DFT results

I₆KMnSnTl [R3, no. 146] / PET-OMat-S (machine-learned potential) / lowest optical phonon at the zone centre (negative if imaginary) 27.37 cm⁻¹
CrMo₆Ti [Cmmm, no. 65] / HISS / density of states within about 0.2 eV of the Fermi level 0.364 states/eV per atom
S₄Se₂Sn₂W [P-1, no. 2], ordered, space group P-1 / rVV10 / energy of formation -0.45 eV/atom
Fe₂Pd₃Rh₂ [R3m, no. 160] / MACE-MPA-0 (machine-learned potential) / energy of formation -0.02 eV/atom
Cu₂S₃SeSnZn [Cc, no. 9], +3% biaxial strain parallel to (001) / PBEsol / theoretical band gap 0.00 eV
PbPt₇ [Fm-3m, no. 225] / SCAN / theoretical band gap 0.00 eV
calcium orthostannate [Pbam, no. 55], +2% biaxial strain parallel to (100) / rigid-ion Morse (force field) / volume 13.5 Å³/atom; vs measured: unstrained Ca2SnO4 (Pbam): volume = 13.02 Å³/atom (diffraction)
ordered Zn₀.₂₅Hg₀.₇₅P₂ [C2/m, no. 12], +1.5% biaxial strain parallel to (100) / MS-PBEl (remark: doubtful: a label or description may not fit the structure that was computed) / density of states within about 0.4 eV of the Fermi level 0.153 states/eV per atom
Pb2Hg3SSe4 [R3m] / BEEF-vdW (remark: doubtful: the cells may differ in a second way, such as a distortion that only some of them made, so their differences needn't come from the stated change) / volume 31.4 Å³/atom
GeMn₃ [Pm-3m, no. 221], +3% uniaxial strain parallel to [001] / r²SCAN (remark: doubtful) / volume 13.7 Å³/atom
TaMoCo6 [I4mm] / r²SCAN / reflectance at 589 nm 66.55 % / refractive index at 589 nm 4.849 / extinction coefficient at 589 nm 4.876 / refractive index at 193 nm 1.065 / extinction coefficient at 193 nm 2.418
O₈Sn₃Ti [Immm, no. 71], -1% biaxial strain parallel to (001) / PBEsol (remark: doubtful) / mean electron mass 1.06 m_e